Sn5Se6 (space group C2/m) was studied in r2SCAN+rVV10, where its enthalpy of formation equals -0.42 eV atom⁻¹.

Within r2SCAN+U, TiVO4 (space group C2221) is found to have an atomic volume of 11.2 Å³ per atom.

Ag2GaAlSe4 (space group I-4) was studied in HSEsol, where its calculated minimum direct energy gap equals 1.79 eV, its theoretical density equals 5.42 g/cm^3 and its ΔE vs. competing phases equals 1 meV per atom.

Within r2SCAN+U, Ca4Ni3Cr(P2O7)4 (space group P1) is found to have an atomic volume of 11.4 Å³ per atom.

SbO(AsO4) (space group P212121) was studied in HSE06, where its calculated minimum direct energy gap equals 4.09 eV and its calculated band gap in the presence of spin-orbit coupling equals 4.07 eV.

Ca2Hf3O8 (space group C2/m) was studied in PBEsol ΔSCF, scaled to measurement, where its estimated E_abs (Ce³⁺, lowest 4f→5d) equals 3.86 eV.

Within r2SCAN, the (10-11) face of ScTi2B6 (space group R-3m) is found to have a specific surface energy of 3.45 J/m^2.

Co3Ni (space group Pm-3m) was studied in r2SCAN, where its theoretical density equals 9.14 g/cm^3, its ΔE vs. competing phases equals 14 meV per atom, its E_coh per atom equals 4.72 eV atom⁻¹ and its Fermi-level density of states equals 0.73 per eV per atom.

The (10-10) face of (SF6)(F2) (space group R-3) was studied in r2SCAN+rVV10 (remark: perhaps lowered by a distortion), where its specific surface energy equals 0.07 J/m^2.

Within r2SCAN, NiAs-type PtSb (space group P63/mmc) is found to have an atomic volume of 20.9 Å³ per atom. Experiment gives it a volume of 20.10 Å³/atom (diffraction).

Within r2SCAN+D4, the (010) face of Nb2TeBr3 (space group P-1) is found to have a work function of 4.93 eV.

Within r2SCAN+rVV10, AcSi2 (space group P6/mmm) is found to have a B_0 of 76 GPa.

MgTe (space group P3m1) was studied in r2SCAN+rVV10, where its theoretical density equals 3.66 g/cm^3, its ΔE vs. competing phases equals 39 meV per atom and its E_coh per atom equals 3.15 eV atom⁻¹. As measured, MgTe (phase not stated) has a density of 3.86 g/cm³ (hexagonal) and a cohesive energy of 2.86 eV per atom (heats of formation).

TlBaBiTeO6 (space group F-43m) was studied in HSE06, where its calculated minimum direct energy gap equals 2.82 eV.

The (311) face of ordered Ga0.25Al0.75Sb (space group P-43m) was studied in r2SCAN+rVV10, where its specific surface energy equals 0.84 J/m^2.

Within r2SCAN, Sc4SbS2 (space group Cmcm) is found to have a magnetic moment per atom of 0.00 Bohr magnetons per atom.

Pt4Cu2ZnAl (space group P4/mmm) was studied in r2SCAN, where its shear modulus G equals 77 GPa and its E equals 207 GPa.

Within r2SCAN, the (101) face of WSi2 (space group Cccm) is found to have a work function of 4.54 eV. Experimentally, WSi2 (I4/mmm) has a work function of 4.7 eV (approximate mid-value of reported values).

The (11-20) face of Nb5Ge3C (space group P63/mcm) was studied in r2SCAN+rVV10, where its specific surface energy equals 2.39 J/m^2.

Within r2SCAN, Y3Au7Sn3 (space group P63/m) is found to have a shear modulus G of 24 GPa and an E of 66 GPa.

Y2AgGaO5 (space group P31m) was studied in HSE06, where its calculated bandgap energy equals 3.84 eV.

PdPbSn (space group Cmce) was studied in r2SCAN, where its theoretical density equals 10.23 g/cm^3, its ΔE vs. competing phases equals 73 meV per atom and its Fermi-level density of states equals 0.50 per eV per atom.

Within r2SCAN, MnTi3O8 (space group P-4m2) is found to have a B_0 of 199 GPa.

BaAg2GeS4 (space group I222) was studied in r2SCAN+rVV10, where its enthalpy of formation equals -0.94 eV atom⁻¹.